Simulation summary

Crystal & Space group & System & Functional & Remark & Result & experiment \\
\hline
PtCu2In & P4/mmm & - & MACE-MPA-0 (machine-learned potential) & - & volume per atom 15.1 A^3/atom & - \\
Hf2PdAl3 & R-3m & - & r²SCAN & - & ΔE_f -0.68 eV per atom & - \\
vacancy-ordered double perovskite cesium zirconium bromide & - & - & GGA-PBEsol & without LO-TO splitting & highest optical phonon frequency at Γ 224 cm^-1 & - \\
Sc3Pd2Ga & P4/mmm & - & r²SCAN & - & ρ(300 K) 23.0 uOhm cm & - \\
CsCl-type iron monoaluminide & - & - & r2SCAN+rVV10 & - & net spin moment 0.38 μB per atom & - \\
CaPN & P2_1/m & - & PET-OMAD-S (machine-learned potential) & - & frequency of the lowest Γ-point optical mode (negative values denote imaginary frequencies) 138.3 cm^-1 & - \\
Li3P & Pm-3n & - & r²SCAN & - & theoretical band gap E_g 1.55 eV & - \\
RbBrF2 & R-3m & (0001) biaxial strain, ε = -0.75% & r²SCAN & - & energy relative to the unstrained structure 0.169 meV/atom; mean in-plane stress (negative in compression) -0.133 GPa & - \\
NiCuSn4 & P4/mmm & - & GGA-PBEsol & - & volume per atom 20.8 A^3/atom & - \\
HgZn5S6 & P3m1 & - & PET-MAD-S 1.6+D3(BJ) (machine-learned potential) & - & frequency of the lowest Γ-point optical mode (negative values denote imaginary frequencies) 21.37 cm^-1; directionally averaged lattice thermal conductivity κ_L at 300 K 3.089 W m⁻¹ K⁻¹; lattice thermal conductivity perpendicular to the c axis at 300 K 4.268 W m⁻¹ K⁻¹; c-axis κ_lat at 300 K 0.731 W m⁻¹ K⁻¹; average lattice thermal conductivity of the isotopically pure crystal at 300 K 3.260 W m⁻¹ K⁻¹ & - \\
ordered Ba0.8Ca0.2Te & I4/mmm & (110) biaxial strain, ε = +2.4% & HSE & - & volume per atom 43.4 A^3/atom & - \\
BiSbOS2 & P4/nmm & (001) biaxial strain, ε = -1.5% & LDA & - & energy relative to the unstrained structure 6.382 meV/atom; mean in-plane stress (negative in compression) -3.371 GPa & - \\
RbAgTl2BrCl3 & Pm & - & LAK & doubtful & hole effective mass m_h* harmonically averaged over directions 1.954 m₀ & - \\
BaRhAg2 & R-3m & - & r²SCAN & - & mass per unit volume 7.472 g cm⁻³; mean NN distance 2.836 Å; a-axis lattice constant 4.626 Å; c 16.40 Å; average distance from the Ag site to its 6 nearest neighbors 2.773 Å & - \\
MoRuIrO6 & P3m1 & (0001) biaxial strain, ε = -0.5% & r²SCAN & - & net spin moment 0.21 μB per atom & - \\
YIr2B2 & Fddd & - & HSE & - & average DOS within approximately ±0.2 eV of the Fermi level 0.330 states/eV per atom & - \\
ordered In0.6Al0.4Sb & R3m & - & r2SCAN+D3(BJ)-ATM & - & theoretical band gap E_g 0.59 eV & - \\
Sr8Co3Ru & Pm-3m & - & GGA-PBEsol & - & elastic stiffness coefficient c44 3.92 GPa; highest spin magnetic moment among all atomic sites 0.903 μB; VRH Poisson's ratio 0.274 & - \\
ordered Ta0.5Nb0.5Ni & P4/mmm & - & GGA-PBEsol & without LO-TO splitting & highest optical phonon frequency at Γ 234 cm^-1 & - \\
Mg3Sc4Ta & P4/mmm & - & GGA-PBEsol & - & elastic stiffness coefficient c33 75.33 GPa; elastic stiffness coefficient c44 54.12 GPa; VRH Poisson's ratio 0.274; longitudinal sound velocity v_l (polycrystalline) 4.952 km/s; shear sound speed (polycrystalline) 2.762 km/s; Debye temperature from elastic constants 327.1 K & - \\
HgAlGaSe2 & C2/m & - & GGA-PBEsol & - & mean electronic dielectric constant ε_∞ 7.839; orientationally averaged refractive index in the long-wavelength limit 2.800 & - \\
Ti8CO & Fm-3m & - & WC & - & average DOS within approximately ±0.4 eV of the Fermi level 1.066 states/eV per atom & - \\
ordered Zr0.5Hf0.5NbN2 & P3m1 & - & MACE-MPA-0 (machine-learned potential) & - & Hill-averaged shear modulus G_H 175.2 GPa; Hill-averaged Young's modulus 443.5 GPa; elastic stiffness coefficient c11 559.8 GPa; elastic stiffness coefficient c12 177.1 GPa; elastic stiffness coefficient c13 206.0 GPa; elastic stiffness coefficient c33 538.7 GPa & - \\
Pb6SSe5 & C2/m & -0.5% biaxial strain in the (100) plane & GGA-PBEsol & - & frequency of the lowest Γ-point optical mode (negative values denote imaginary frequencies) 42.58 cm^-1 & - \\
Li6BiSb & P4/mmm & superlattice with 1/1 periodicity & PET-MAD-S 1.6 (machine-learned potential) & - & volume per atom 18.1 A^3/atom & - \\
chalcopyrite CuBSe2 & I-42d & (001) biaxial strain, ε = +1% & r²SCAN & - & frequency of the lowest Γ-point optical mode (negative values denote imaginary frequencies) 75.91 cm^-1; mean electronic dielectric constant ε_∞ 8.804; orientationally averaged refractive index in the long-wavelength limit 2.967 & - \\
VSb2 & I4/mcm & -3% biaxial strain in the (110) plane & PET-OMat-S (machine-learned potential) & - & volume per atom 19.5 A^3/atom & unstrained VSb2 (I4/mcm): volume 20.18 Å³/atom (293 K, diffraction) \\
Mg3PBrI2 & Pm & - & r2SCAN+SOC & - & volume per atom 33.1 A^3/atom & - \\
bismuth copper oxytelluride & P4/nmm & - & GGA-PBEsol & - & ΔE_f -0.60 eV per atom & - \\
Mg3Zn2Te5 & I-4m2 & +2.25% uniaxial strain along [001], other dimensions held & LDA & - & energy relative to the unstrained structure 2.880 meV/atom; uniaxial tensile stress (negative in compression) 1.322 GPa & - \\
VCrIr3Mn3 & P-6m2 & +2% uniaxial deformation along [11-20], cell otherwise fixed & GGA-PBEsol & doubtful: the cells may be in different spin or electronic states, so their differences needn't come from the stated change; without LO-TO splitting & highest optical phonon frequency at Γ 273 cm^-1 & - \\
SrCu2O2 & I41/amd & - & mBJ & - & theoretical minimum direct energy gap 2.154 eV & band gap 3.3 eV (tetragonal, direct) \\